Computed values

HISS predicts that calcium metagermanate perovskite (space group Pnma, orthorhombic) has a calculated band gap of 4.84 eV.

PET-OMAD-S (machine-learned potential) predicts that Mo (space group Im-3m) (-0.8% biaxial strain in the (110) plane) has a volume of 15.2 Å³ per atom. Measurements on unstrained Mo (Im-3m) find a volume of 15.57 Å³/atom (diffraction).

DFT-HSE06 predicts that ordered Mg$_{0.25}$Zn$_{0.75}$Se$_{0.5}$Te$_{0.5}$ (space group P3m1, trigonal) (-2.4% biaxial strain in the (0001) plane) has a calculated band gap of 1.59 eV.

evGW0@r²SCAN predicts that weberite-type La$_{3}$O$_{7}$Ta (space group Cmcm, orthorhombic) (+1% uniaxial strain along [100], other dimensions held) has a calculated band gap of 5.76 eV. In experiments on unstrained La3O7Ta (orthorhombic weberite, Cmcm), the band gap is 4.6 eV.

DFT-r2SCAN gives rock-salt ZrN (space group Fm-3m) (-1.5% biaxial strain in the (111) plane) a density of states within about 0.2 eV of the Fermi level of 0.315 states/eV per atom, a mean Fermi velocity of 10.39 10⁵ m/s, a Drude plasma energy (mean over directions) of 8.832 eV, a Drude plasma energy (in the basal plane) of 8.844 eV, a Drude plasma energy (along c) of 8.810 eV and a resistivity times mean free path, ρλ (mean over directions) of 6.865 10⁻¹⁶ Ω m². In the lab, ZrN (Fm-3m) shows a plasma energy of 7.66 eV (film, 295 K, Drude-Lorentz fit to published optical spectra), a plasma energy of 7.35 eV (film, 295 K, Drude-Lorentz fit to published optical spectra) and a plasma energy of 8.08 eV (film, Drude-Lorentz fit to a published dielectric function).

DFT-HSE06 predicts that Cd2GaBiO6 (space group R3) (on the lattice of Cd2AlBiO6) has a mean distance to the nearest neighbour of 2.022 Å and a mean distance from the Ga site to its 6 nearest neighbours of 1.979 Å.

r²SCAN+SOC predicts that A15 InNb$_{3}$ (at 3 GPa) has a density of states within about 0.2 eV of the Fermi level of 1.444 states/eV per atom.

DFT-PBEsol predicts that CrFeV$_{4}$ (space group P4/mmm, tetragonal) has a volume of 12.0 Å³ per atom.